DFT results

At the HSE06 level, SrCu2SiS4 (space group P-42c, #112) shows a mean atomic volume of 22 Å3/atom. According to PET-OMat-S (machine-learned potential), Y3Pd3CdPb2 (space group Amm2, #38) has a mean atomic volume of 23 Å3/atom. Experiment gives MnSO4 (Cmcm) a volume of 12.09 Å³/atom (diffraction). At the PBEsol level, MnSO4 (space group C2/c, #15) (remark: not the ground state) shows a mean atomic volume of 13 Å3/atom. At the rVV10 level, NbMn2Te6 (space group C2/m, #12) shows a mean atomic volume of 27 Å3/atom. At the r2SCAN+rVV10 level, Nb2Sn3SSe9 (space group P3m1, #156) (+1.5% biaxial strain in the (0001) plane) shows a mean atomic volume of 25 Å3/atom. According to PBEsol, In3TlAl2Sb6 (space group Pmm2, #25) has a mean atomic volume of 33 Å3/atom. According to PBEsol, Co5Cu3 (space group Pmm2, #25) has a mean atomic volume of 11 Å3/atom. According to PBEsol, Fr4AuBr3 (space group Cmmm, #65) has a mean atomic volume of 49 Å3/atom. At the LDA level, PNO2F6 (space group C2/m, #12) (at 2 GPa) shows a mean atomic volume of 9 Å3/atom. At the r2SCAN+D3(BJ) level, InGa3S4 (space group R3m, #160) shows a mean atomic volume of 23 Å3/atom. At the HSE06 level, MgLa2O4 (space group Cmce, #64) shows a mean atomic volume of 14 Å3/atom. According to MACE-MPA-0 (machine-learned potential), V7Pd9 (space group I4/mmm, #139) has a mean atomic volume of 14 Å3/atom. According to PET-OMat-S (machine-learned potential), LiZrCoPb (space group P42/mmc, #131) has a mean atomic volume of 17 Å3/atom. According to PET-MAD-S 1.6 (machine-learned potential), TiWAlC (space group P-6m2, #187) (+0.5% uniaxial strain along [1-100]) has a mean atomic volume of 13 Å3/atom. Experiment gives Fe3Si (Fm-3m) a volume of 11.34 Å³/atom (diffraction). At the SevenNet-0 (machine-learned potential) level, gupeiite (Fe3Si) shows a mean atomic volume of 11 Å3/atom. According to PBEsol, Cd2MgWO6 (space group P21/c) has a mean atomic volume of 11 Å3/atom. At the PET-OMAD-S (machine-learned potential) level, ZrVW (space group Imma) shows a mean atomic volume of 17 Å3/atom. In experiments on unstrained FeB (Pnma), the volume is 8.23 Å³/atom (300 K, diffraction). At the r²SCAN level, FeB (space group P-6m2) (+1.5% uniaxial strain along [1-100]) shows a mean atomic volume of 8 Å3/atom. Experimentally, unstrained FeAl (Pm-3m) has a volume of 12.32 Å³/atom (diffraction). According to r²SCAN, CsCl-type FeAl (+1.6% biaxial strain in the (111) plane) (remark: doubtful: the cell's symmetry or starting geometry may have kept it from a lower structure) has a mean atomic volume of 13 Å3/atom. At the r²SCAN level, HgZn2Te3 (space group Cm, #8) (Cm order) shows a mean atomic volume of 31 Å3/atom. At the r²SCAN level, Nb3Ni2Si3Ge (space group Cm, #8) shows a mean atomic volume of 14 Å3/atom. According to PET-MAD-S 1.6 (machine-learned potential), BaCaHgAs2 (space group Cmc21, #36) has a mean atomic volume of 28 Å3/atom. According to PET-OMat-S (machine-learned potential), CaAuHg3 (space group I4mm) has a mean atomic volume of 26 Å3/atom. At the MACE-MPA-0 (machine-learned potential) level, NbPt5Zn2 (space group I4/mmm, #139) (-3% biaxial strain in the (001) plane) shows a mean atomic volume of 15 Å3/atom. According to vdW-DF3-opt2, LiCuSe (space group P63/mmc) has a mean atomic volume of 17 Å3/atom. According to PBEsol, PdAl2 (space group Fm-3m, #225) has a mean atomic volume of 17 Å3/atom. According to MACE-MPA-0 (machine-learned potential), Sr2BiSbO2S3 (space group P1, #1) has a mean atomic volume of 23 Å3/atom. At the PBEsol level, Co4AgRu5 (space group P4/mmm, #123) (-2% uniaxial strain along [100]) shows a mean atomic volume of 12 Å3/atom. At the r²SCAN level, YCuSnS3 (space group P21/m, #11) (+3% biaxial strain in the (001) plane) shows a mean atomic volume of 23 Å3/atom. At the PBEsol level, Hg2Zn4S2Te3Se (space group Cm, #8) shows a mean atomic volume of 26 Å3/atom. According to PBEsol, In2SnF6 (space group C2/m, #12) has a mean atomic volume of 18 Å3/atom. According to PBEsol, CoAuCu4Sn6 (space group P-3m1) has a mean atomic volume of 19 Å3/atom.